Computed values

Compound, Symmetry, Case, Method, Remark, Result, experiment
WMoS₂Se₂, No. 10, "sheet, 1L", HISS+SOC, -, computed smallest direct gap 2.008 eV, "WMoS2Se2 (alloy, P63/mmc): optical gap = 1.74 eV (nanostructure, UV-Vis absorbance)"
BaCa₃Au₂O₄Cl₂, No. 6, -, SevenNet-0 (machine-learned potential), -, K_0 54 GPa, -
LaIrZn₁₁, No. 2, "Oᵢ× defect, supercell of 26 atoms", r2SCAN, -, D(E) averaged from about 0.4 eV below to about 0.4 eV above E_F 0.332 states/eV per atom, -
La₁₀Ge₃As₃, No. 157, -, HSE06, -, D(E) averaged from about 0.4 eV below to about 0.4 eV above E_F 0.747 states/eV per atom, -
wolframite-type nickel tungsten oxide, -, -, PBEsol+DMFT, not the ground state, computed electronic band gap 3.4 eV, band gap = 2.97 eV (wolframite)
HfCrRuAl, F-43m, "(110) surface, 15.4 Å film", HSE06, -, maximum spin magnetic moment on a single atom 3.618 μ_B, -
Nb₂Ru₃In, No. 123, "(1 1 0) surface plane, film 6.7 angstroms in thickness", r2SCAN, -, γ_surf 1.9 J m⁻², -
Ru₄IrNi₂, No. 156, -, WC, doubtful: it includes the strain energy of another functional's geometry, formation energy 0.1 eV per atom, -
Sc₅SiSeS₄, No. 12, -, r2SCAN, -, D(E) averaged from about 0.4 eV below to about 0.4 eV above E_F 0.214 states/eV per atom; formation energy referenced to the C2/m phases of Sc₅SiSe₅ and Sc₅SiS₅ 0.175 meV atom⁻¹, -
La2MnNiO6, P21/c, "neutral O interstitial, 40-atom cell", CAM-B3LYP, -, computed max. energy gap near E_F 5.708 eV; computed E_gap (HOMO-LUMO) 5.708 eV; net spin magnetic moment per cell 20 μ_B; maximum spin magnetic moment on a single atom 2.771 μ_B, "La2MnNiO6 (P21/c): optical gap = 1.42 eV (assuming direct allowed transitions, at an unstated temperature, from a Tauc plot of absorption, on a polycrystal)"
KNaC₂, No. 62, "Cs_K defect, 1/8 substitution", r²SCAN+D4, -, substitution energy 0.3 eV, -
ReOCl₄, No. 79, "V_Cl× defect, supercell of 30 atoms", PBEsol, -, net spin magnetic moment per cell 6 μ_B; maximum spin magnetic moment on a single atom 1.297 μ_B, -